DFT results

Formula  Space group  Case  Method  Remark  Result  experiment
NiAs-type CuSn  -  (10-10) slab, slab thickness = 14.3 Å  LDA  -  work function 4.6 eV  -
Ga9In2GeAs12  P3m1  two widely spaced dopants  PBEsol  -  interaction energy of the pair (negative for attraction) 0.068 eV  -
SnCuAuAg  P3m1  (11-20) slab, slab thickness = 4.2 Å  r²SCAN  -  work function 4.4 eV  -
CoCuSi2  Pmn21  (010) surface, 10.4 Å film  PET-OMat-S (machine-learned potential)  -  surface energy 1.6 J/m²  -
BP  P63/mmc  sheet, 2 ML  vdW-DF-C09  -  ionization energy 5.4 eV  -
CuRbBr3  Pbcn  (0 1 0) slab, slab thickness = 12.2 Å  LDA  not the ground state  magnetic moment 0.0 μB per atom  -
NiNaKF6  F-43m  -  PET-MAD-S 1.6 (machine-learned potential)  -  volume 13 Å³ per atom  -
Ga2AlNAs2  I-4m2  (100) surface, 7.6 Å film  PBEsol+D3(BJ)  doubtful: it includes the strain energy of another functional's geometry  surface energy 0.9 J/m²  -
Ti2HfN3  P-3m1  neutral N vacancy defect (Vac_N) (next to 6 Ti), periodic cell with 24 atoms  PBE  -  mean outward shift of the defect site's first shell of neighbours 0.077 Å; largest shift of a host atom 0.077 Å  -
AgSe  F-43m  -  revPBE+D3(BJ)  doubtful: it includes the strain energy of another functional's geometry  formation energy 0.3 eV per atom  -
Al3Ga2InAs5P  Cm  -  r²SCAN  doubtful: it includes the strain energy of another functional's geometry  energy of mixing from InGa2Al3P6 and InGa2Al3As6 in the Cm structure 1.907 meV/atom  -
ordered TaW0.5Mo0.5  C2/m  -  vdW-DF  -  density of states within about 0.4 eV of the Fermi level 0.687 states/eV per atom  -
Cd2AsCl  P3m1  (11-20) slab, slab thickness = 4.4 Å  PBEsol+D3(BJ)  -  ionization energy 5.5 eV  -
Si5C3  -  sheet  PBE  doubtful: the cell and its end members may not have kept one structure  energy of mixing from C and Si as such sheets 241.3 meV/atom  -
ordered Hf0.5Zr0.5S2  P-3m1  Sb substitutional on Zr (Sb_Zr), 1 of 4 replaced  HSE06  -  computed gap between filled and empty levels 0.000 eV  -
IrCoNiSi6  Imm2  -  r2SCAN+rVV10  doubtful: it includes the strain energy of another functional's geometry  formation energy -0.5 eV per atom  -
ordered Al0.25Ga0.75N  P-43m  -  HSE06@PBE  -  computed widest gap near the Fermi level 3.626 eV; computed gap between filled and empty levels 3.626 eV  Al0.25Ga0.75N (alloy, P63mc): band gap = 3.95 eV (film, 106 nm, 300 K, spectroscopic ellipsometry)
Ta2ScYO8  P2  neutral Ta vacancy defect (Vac_Ta) (site 2 of 2), 24-atom supercell, referenced to the pure elements  PBE  doubtful: it includes the strain energy of another functional's geometry  formation energy 17.3 eV  -
Ti2MoCN2  P-6m2  P substituting for N, 1 in 8  PBEsol  -  density of states within about 0.4 eV of the Fermi level 0.570 states/eV per atom  -
NiPtGeSi  Pmn21  (1 0 0) slab, slab thickness = 7.1 Å  PBE  -  density of states within about 0.2 eV of the Fermi level 0.451 states/eV per atom  -
zincblende GaN  -  (1 1 0) slab, slab thickness = 9.6 Å  PBE  -  electron affinity 4.3 eV  GaN (wurtzite, P63mc): electron affinity = 4.1 eV (298 K)
wurtzite InSb  -  (11-20) slab, slab thickness = 9.2 Å  LDA  -  electron affinity 3.8 eV  InSb (phase not stated): electron affinity = 4.59 eV (77 K)
AgAuSb  P4/nmm  Ni substitutional on Ag (Ni_Ag), 1 of 8 replaced  PBEsol  -  lattice constant a 4.247 Å; lattice constant c 6.720 Å; mean distance from the doped site to its 9 nearest neighbours 2.730 Å; change in volume per atom -2.138 %  -
corundum V2O3  R-3c  (0001) surface, 4.7 Å film  PBE  -  work function 2.7 eV  V2O3 (R-3c): work function = 4.9 eV (photoemission spectroscopy)